First-principles data

Calculations on SrTa7O9 (P4/mmm) with r2SCAN meta-GGA yield a volume of 12.6 Å³/atom.
With r²SCAN+D3(BJ), we obtain for C7H3ClN2O2 (P-1, triclinic) a volume of 12.2 Å³/atom. In the lab, C7H3ClN2O2 (P-1) shows a volume of 12.91 Å³/atom (294 K, diffraction).